crystal & space group & case & theory & remark & result & measured \\
\hline
HfZrMn4 & F-43m & -1% uniaxial strain along [110] & HSE06 hybrid DFT & - & net magnetic moment μ 1.8 Bohr magnetons per atom & - \\
InGaAl2P2Sb2 & Pm & - & LAK & - & average electron effective mass 0.17 m_e & - \\
Li4Si2SeS5 & P1 & - & DFT (PBEsol) & doubtful & hole conductivity effective mass (directional harmonic mean) 1.744 m_e & - \\
monoclinic ScAsSe$_3$ & P2$_1$/m & - & DFT (PBEsol) & - & formation energy from the elements -0.9 eV/atom & - \\
PtSi & Pm-3m & on the lattice of RuSi & LAK & - & density of states within about 0.2 eV of the Fermi energy 0.237 states/eV per atom; Fermi-surface average of v$_F$ 11.94 10⁵ m/s & - \\
In3GaSb2As6 & P3m1 & on the lattice of In3GaAl2As6 & MACE-MPA-0 (machine-learned potential) & - & lowest Γ-point phonon frequency excluding acoustic modes (imaginary reported as negative) -45.75 cm-1 & - \\
tetragonal YScIn & P4/nmm & - & r²SCAN+SOC & - & density of states within about 0.2 eV of the Fermi energy 1.076 states/eV per atom & - \\
inverse Heusler Fe$_2$CoSi & - & - & PET-OMat-S (machine-learned potential) & - & volume per atom 11 Å^3/atom & - \\
tetragonal VSe$_2$ & P4$_2$/mnm & - & DFT (PBEsol) & - & volume per atom 20 Å^3/atom & - \\
tetragonal InAl$_2$BN$_4$ & P-42m & - & CHGNet 0.3.0 (machine-learned potential) & - & volume per atom 10 Å^3/atom & - \\
tetragonal NbRh$_2$Pt & P4/mmm & - & r2SCAN meta-GGA & - & ρ 13.84 g cm⁻³; mean nearest-neighbour distance 2.746 Å; length of lattice vector a 3.931 Å; lattice parameter c 3.835 Å; mean bond length between the Rh site and its 12 nearest neighbours 2.757 Å & - \\
orthorhombic AlGaN$_2$ & Cmmm & - & r²SCAN+D3(BJ) & - & formation energy referenced to the P42/mnm phases of GaN and AlN 7.131 meV per atom & - \\
rhombohedral MgGePAs & R3m & - & DFT (PBEsol) & - & C$_{33}$ 96.18 GPa; C$_{44}$ 16.35 GPa; Poisson's ratio ν$_H$ in the Hill approximation 0.334; polycrystalline P-wave velocity 4.807 km s⁻¹; shear sound speed (polycrystalline) 2.398 km s⁻¹; Debye temperature from elastic constants 278.5 K & - \\
orthorhombic AgAuSn$_8$ & C222 & +1% biaxial strain parallel to (100) & r2SCAN meta-GGA & doubtful & E$_{strained}$ − E$_{unstrained}$ 1.493 meV per atom & - \\
hexagonal KBeSb & P-6m2 & - & DFT (PBEsol) & - & volume per atom 27 Å^3/atom & - \\
B3 MgTe & - & - & DFT (PBEsol) & - & computed band gap 2.4 eV & band gap = 3.6 eV \\
tetragonal Ti$_3$Pt$_4$ & I4/mmm & -0.8% uniaxial deformation along [100] & MEAM (force field) & without LO-TO splitting & maximum zone-center phonon frequency (no LO-TO splitting) 318 cm-1 & - \\
rhombohedral Hg$_5$SSe$_2$Te$_2$ & R3m & - & PET-OMAD-S+D3(BJ) (machine-learned potential) & without LO-TO splitting & maximum zone-center phonon frequency (no LO-TO splitting) 261 cm-1 & - \\
Cs2AgAs & Cmcm & +4.5% biaxial strain in the (001) plane & HISS+SOC & - & computed band gap 1.8 eV & - \\
tetragonal MgWPd$_6$ & P4/mmm & - & EAM (force field) & - & C$_{44}$ 51.43 GPa; Poisson's ratio ν$_H$ in the Hill approximation 0.391; polycrystalline P-wave velocity 3.986 km s⁻¹; shear sound speed (polycrystalline) 1.686 km s⁻¹; Debye temperature from elastic constants 224.8 K & - \\
ScAuO2 & R-3m & +1% biaxial strain in the (0001) plane & MACE-MPA-0+D3(BJ) (machine-learned potential) & - & volume per atom 14 Å^3/atom & - \\
CuAu-type NbIr & - & +1.6% biaxial strain parallel to (110) & r2SCAN meta-GGA & without LO-TO splitting & maximum zone-center phonon frequency (no LO-TO splitting) 198 cm-1 & - \\
rhombohedral LaSF & R-3m & - & PET-MAD-S 1.6 (machine-learned potential) & - & formation energy from the elements -3.4 eV/atom & - \\
orthorhombic WO$_3$ & Pbcn & -0.5% uniaxial deformation along [100] & DFT (PBEsol) & doubtful: the cells may differ in a second way, such as a distortion that only some of them made, so their differences needn't come from the stated change & E$_{strained}$ − E$_{unstrained}$ 0.874 meV per atom; tension-positive uniaxial stress 0.642 GPa & - \\
AgCu3Al4 & Cmmm & - & HSE06 hybrid DFT & - & density of states within about 0.2 eV of the Fermi energy 0.211 states/eV per atom & - \\
trigonal AgAlS$_2$ & P3m1 & +3% biaxial strain parallel to (0001) & HISS & - & computed band gap 3.3 eV & unstrained AgAlS2 (I-42d): band gap = 3.13 eV (single crystal, room-temperature gap) \\
PdNi2Al & P4/mmm & at 2.5 GPa & HSE06 hybrid DFT & - & lowest Γ-point phonon frequency excluding acoustic modes (imaginary reported as negative) 157.8 cm-1 & - \\
Pb4SnS5 & R-3m & - & r2SCAN meta-GGA & without LO-TO splitting & maximum zone-center phonon frequency (no LO-TO splitting) 237 cm-1 & - \\
tetragonal Cu$_5$Sn$_2$ & P4/mmm & - & OFR2 & - & computed band gap 0.0 eV & - \\
orthorhombic MoTaW$_4$ & Cmmm & - & TPSS & - & density of states within about 0.2 eV of the Fermi energy 0.392 states/eV per atom & - \\
monoclinic Na$_2$YBiTe$_4$ & P2/m & -1% biaxial strain parallel to (100) & r2SCAN meta-GGA & - & length of lattice vector a 7.789 Å; lattice constant b 4.410 Å; lattice parameter c 7.870 Å; ρ 5.531 g cm⁻³; mean nearest-neighbour distance 3.139 Å; smallest first-neighbour distance of sodium 3.219 Å & - \\
tetragonal Zn$_3$Y$_2$Mn & P4/mmm & - & HSE06 hybrid DFT & - & density of states within about 0.4 eV of the Fermi energy 0.459 states/eV per atom; spin polarization near the Fermi level -23.81 %; highest spin moment of any atom 4.483 μB & - \\